DFT results

| Compound | Symmetry | Functional | Average volume per atom [Å³ per atom] | experiment |
|---|---|---|---|---|
| Cl12 Cs4 Pb3 Sn1 | Im-3m, cubic | DFT (PBEsol) | 34.9 | - |
| 2H-SnS2 | P-3m1 | PBE+D3(BJ) | 22.6 | - |
| CuPt-ordered In0.5Ga0.5Sb | - | DFT (PBE) | 33.3 | - |
| 2H-Si | - | r2SCAN meta-GGA | 20.2 | Si (Fd-3m): volume 20.02 Å³/atom (298 K, diffraction) |